MnTi2S4 (space group C2/m), at 2 GPa | MACE-MPA-0 (machine-learned potential) | volume: 16.8 Å^3/atom
CuS2C2O6F6 (space group P-1), -0.5% uniaxial strain along [010] | r²SCAN+D3(BJ) | magnetic moment: 0.06 μB/atom
BaYPt4 (space group F-43m) | DFT (r2SCAN) | volume: 19.9 Å^3/atom
Mn<sub>3</sub>Co<sub>2</sub>PtIr<sub>2</sub> (space group Fmm2, No. 42) | DFT (PBEsol) (remark: not the ground state) | magnetic moment: 0.00 μB/atom
In2Ga2N3As (space group P3m1), +1.6% uniaxial strain along [0001] | DFT (r2SCAN) | cell length a: 3.553 Å | cell length c: 11.89 Å | calculated density: 6.211 g/cc | mean nearest-neighbour distance: 2.075 Å | shortest N–neighbor distance in the first coordination shell: 1.942 Å | maximum distance from N to its first-shell neighbors: 2.196 Å
Zr<sub>2</sub>Mo<sub>2</sub>CrC<sub>5</sub> (space group R3m, No. 160), -1% uniaxial strain along [0001] | hybrid DFT (HSE06) | magnetic moment: 0.20 μB/atom
La3Cu2Ga4 (space group C2/m) | HSE12 | volume: 22.5 Å^3/atom
Pd2B (space group I4/mcm) | PET-OMat-S (machine-learned potential) | volume: 12.0 Å^3/atom; vs lab value: Pd2B (Pnnm): volume = 12.47 Å³/atom (diffraction)
Ti3AuIn2 (space group P4/mmm), -1.5% biaxial strain in the (001) plane | optB88-vdW | average DOS within approximately ±0.2 eV of the Fermi level: 0.966 states/eV per atom
Zn3PbHg2S6 (space group P1), on the lattice of Zn3CdHg2S6 | PBEsol0 | calculated band-gap energy: 2.38 eV
Si<sub>3</sub>GeSn<sub>2</sub> (space group P3m1, No. 156), -3% biaxial strain in the (0001) plane, other dimensions held | GFN1-xTB (tight binding) | strain energy E<sub>s</sub>: 21.95 meV/atom | mean biaxial stress (tension positive): -4.721 GPa
Mg<sub>2</sub>CdSnSe<sub>4</sub> (space group Pmm2, No. 25), on the lattice of Mg2PbSnSe4 | DFT (PBEsol) | average DOS within approximately ±0.2 eV of the Fermi level: 0.090 states/eV per atom
UCu2F6 (space group No. 150) | PBEsol+SOC | largest on-site spin moment: 1.750 μB | largest magnitude of the atomic orbital moment μ<sub>L</sub>: 2.969 μB
CsNa<sub>5</sub>As<sub>2</sub> (space group Immm, No. 71) | DFT (r2SCAN) (remark: without LO-TO splitting) | highest Γ-point phonon frequency: 239 cm⁻¹
C8H6O2 (space group P21/c) | optB88-vdW (remark: doubtful) | m<sub>h</sub>* (harmonic average over directions): 4.533 m₀
Ga<sub>2</sub>STe<sub>2</sub> (space group Imm2, No. 44) | DFT-LDA | ΔH<sub>f</sub>: -0.41 eV per atom